Simulation summary

PBE gives Cd3ZnS2Se2 (Pm) (+2.4% biaxial strain in the (001) plane) an electron effective mass of 0.09 m_e. PBEsol gives rock-salt LiCl (-0.8% uniaxial strain parallel to [001]) (remark: without LO-TO splitting) a highest zone-center phonon of 228 cm-1. As measured, LiCl (Fm-3m) has a highest zone-centre phonon of 201 cm⁻¹ (film, far-infrared transmission). HSE06 gives a two-dimensional structure of Ga2SeS a calculated band gap of 3.2 eV. TPSS predicts that SnLi2N2 (P-3m1, #164) (+1.5% strain along the [0001] axis, no transverse cell relaxation) has an energy relative to the unstrained cell of 1.173 meV/atom and a uniaxial stress, positive in tension of 2.444 GPa.